DFT results

Formula & Space group & System & Method & Remark & Mean atomic volume [A^3/atom] & experimental value \\
\hline
TiNF & F$\bar{4}$3m & - & PBE+U & - & 10.2 & - \\
Ru2Al9 & P21/c & - & PBE & - & 16.5 & - \\
HfSiO$_{4}$ & Cmmm & - & PBEsol & - & 10.1 & HfSiO4 (I41/amd): volume = 10.73 Å³/atom (diffraction) \\
thallium aluminum selenide TlAlSe$_{2}$ & I4/mcm & +0.75% (100) biaxial strain & PBEsol & - & 25.5 & - \\
NbWS3Se & P3m1 & +3% biaxial strain in the (0001) plane & GFN1-xTB (tight binding) & doubtful: it relaxed to a cell whose proportions differ from the given one's by over 8% & 17.9 & - \\
VFe2Al & Fm-3m & - & SevenNet-l3i5 (machine-learned potential) & - & 11.6 & - \\
SnSi$_{3}$O$_{8}$ & P3 & - & rigid-ion Morse (force field) & - & 18.5 & - \\
Rh2O3(II)-type In$_{2}$O$_{3}$ & - & -3.6% uniaxial deformation along [001] & PBEsol & - & 12.2 & unstrained In2O3 (R-3c): volume = 12.61 Å³/atom (diffraction) \\
Ca-Cd compound CaCd$_{2}$ & P6/mmm & - & PBE & - & 26.6 & - \\
willemite-II Si$_{3}$N$_{4}$ & - & +0.75% uniaxial deformation along [111] & PBEsol & - & 9.7 & unstrained Si3N4 (P63/m): volume = 10.42 Å³/atom (diffraction) \\
layered LiCrO$_{2}$ & R$\bar{3}$m & - & r²SCAN & not the ground state & 8.8 & volume = 8.76 Å³/atom (diffraction) \\
Zr-V-Fe compound Zr$_{2}$V$_{12}$Fe$_{5}$ & R$\bar{3}$m & - & PBE & - & 14.1 & - \\
hexagonal Y$_{2}$O$_{2}$S & - & +1% (11$\bar{2}$0) biaxial strain & PBE & - & 16.8 & - \\
HfTiGeSi$_{3}$ & C2 & - & PET-MAD-S 1.6 (machine-learned potential) & - & 15.5 & - \\
NiZnSe2 & R-3m & - & PET-OMat-S (machine-learned potential) & - & 17.4 & - \\
GeZrSi$_{2}$O$_{8}$ & I$\bar{4}$m2 & - & PBE & - & 10.5 & - \\
SiO$_{2}$ & I4$_{1}$/amd & - & SevenNet-0+D3(BJ) (machine-learned potential) & - & 8.6 & SiO2 (P3221): volume = 12.55 Å³/atom (diffraction) \\
hafnium tantalum titanium silicide HfTaTi$_{2}$Si$_{4}$ & Pmmm & at p = 6 GPa & PET-OMat-S (machine-learned potential) & - & 15.1 & - \\
GeBiSbS4 & R3m & - & LDA & - & 22.1 & - \\
rock-salt ScBi & Fm-3m & -0.5% uniaxial strain along [111] & r²SCAN & - & 27.1 & - \\
hexagonal Co$_{2}$Ge & P6$_{3}$/mmc & at p = 5 GPa & r²SCAN & - & 10.9 & - \\
C54 TiSi2 & Fddd & - & LDA & - & 13.5 & volume = 14.14 Å³/atom (diffraction) \\
cesium iron sulfide CsFeS$_{2}$ & Immm & +1.5% uniaxial deformation along [010] & MACE-MPA-0 (machine-learned potential) & - & 27.2 & unstrained CsFeS2 (Immm): volume = 28.79 Å³/atom (diffraction) \\
Cu-Au-Sn compound CuAuSn$_{8}$ & C222 & - & PBEsol & - & 24.1 & - \\